Computed values

Crystal & Space group & System & Theory & Remark & Highest phonon wavenumber at q = 0 (without LO–TO splitting) [1/cm] & experiment \\
\hline
MnCoPd$_{3}$Fe$_{3}$ & #115 & - & SevenNet-l3i5 (machine-learned potential) & without LO-TO splitting & 264 & - \\
InGaS$_{3}$ & #161 & - & SevenNet-0 (machine-learned potential) & without LO-TO splitting & 330 & - \\
4H-germanium & - & - & Tersoff (force field) & without LO-TO splitting & 330 & Ge (diamond type, Fd-3m): highest zone-centre phonon = 301 cm⁻¹ (Raman scattering) \\
Ga$_{4}$TeSe$_{3}$ & #156 & uniaxial strain ε = +0.5% along [0001] & SevenNet-0+D3(BJ) (machine-learned potential) & without LO-TO splitting & 282 & - \\
Al2PCl & R-3m & on the lattice of In2PCl & PBEsol & without LO-TO splitting & 230 & - \\
MnCoPd$_{3}$Cu$_{3}$ & #115 & - & SevenNet-l3i5 (machine-learned potential) & without LO-TO splitting & 226 & - \\
HgZnSeTe & R3m & +2% uniaxial strain along [11-20] & r2SCAN & without LO-TO splitting & 204 & - \\
HfSi$_{5}$N$_{8}$ & #82 & - & PET-OMat-S (machine-learned potential) & without LO-TO splitting & 934 & - \\
tetragonal lead(II) titanate & - & uniaxial strain ε = +3% along [100] & PBE & without LO-TO splitting & 754 & unstrained PbTiO3 (tetragonal, P4mm): highest zone-centre phonon = 794 cm⁻¹ (single crystal, A1(LO3) mode, Raman) \\
MgCl2 & P42/mnm & -2% biaxial strain in the (001) plane & PBE & without LO-TO splitting & 298 & - \\
In$_{3}$PAs$_{2}$ & #44 & - & LDA & without LO-TO splitting & 316 & - \\
zirconium chloronitride & - & two-dimensional (2D) nanosheet, isotropic in-plane strain of -1.2% & WC & without LO-TO splitting & 686 & - \\
YAgO$_{2}$ & #194 & (0001) biaxial strain, ε$_{∥}$ = +3.6%, ε$_{⊥}$ = 0 & PBE & without LO-TO splitting & 580 & - \\
CsLiSO & #156 & - & SevenNet-0 (machine-learned potential) & without LO-TO splitting & 834 & - \\
Al$_{4}$As$_{3}$P & #215 & - & PET-OMAD-S (machine-learned potential) & without LO-TO splitting & 391 & - \\
AlW7 & P2/m & - & PET-MAD-S 1.6 (machine-learned potential) & without LO-TO splitting & 325 & - \\
MgH$_{4}$As$_{2}$O$_{8}$ & #2 & - & SevenNet-0 (machine-learned potential) & without LO-TO splitting & 3206 & - \\
SbNiS$_{3}$ & #12 & - & rVV10 & without LO-TO splitting & 273 & - \\
Zn$_{2}$SeTe & #156 & (0001) biaxial strain, ε$_{∥}$ = +3%, ε$_{⊥}$ = 0 & PBEsol & without LO-TO splitting & 199 & - \\
YInAlN$_{3}$ & #4 & - & SevenNet-l3i5 (machine-learned potential) & without LO-TO splitting & 686 & - \\
Sn6SSe5 & C2/m & - & PET-OMat-S (machine-learned potential) & without LO-TO splitting & 150 & - \\
InGaSb$_{2}$ & #156 & (10-10) biaxial strain, ε = -1% & LDA & without LO-TO splitting & 215 & - \\
zinc monoselenide & #129 & (001) biaxial strain, ε$_{∥}$ = +3%, ε$_{⊥}$ = 0 & PBE+D3(BJ) & without LO-TO splitting & 230 & unstrained ZnSe (zincblende, F-43m): highest zone-centre phonon = 207 cm⁻¹ (Raman scattering) \\
YScAlN$_{3}$ & #156 & (0001) biaxial strain, ε = +1% & PBEsol & without LO-TO splitting & 648 & - \\
C2Si & P3m1 & -3.6% biaxial strain in the (0001) plane & non-SCC DFTB (tight binding) & without LO-TO splitting & 1182 & - \\
fluorite-type strontium dichloride & #225 & - & PBE & without LO-TO splitting & 172 & - \\
CsInPb$_{2}$F$_{6}$ & #146 & - & SevenNet-0 (machine-learned potential) & without LO-TO splitting & 334 & - \\
Pb$_{2}$CuZnO$_{4}$ & #123 & - & MACE-MPA-0 (machine-learned potential) & without LO-TO splitting & 714 & - \\
silver(I) nitrite & #44 & uniaxial strain ε = -1.2% along [100] & r²SCAN+D3(BJ) & without LO-TO splitting & 1323 & - \\
FeCo2Ni4Zn & Pmm2 & - & MACE-MPA-0 (machine-learned potential) & without LO-TO splitting & 259 & - \\
LaAgO2 & P63/mmc & at 10 GPa & BLYP & without LO-TO splitting & 649 & - \\
HfZrTiN$_{3}$ & #12 & - & PET-OMat-S (machine-learned potential) & without LO-TO splitting & 650 & - \\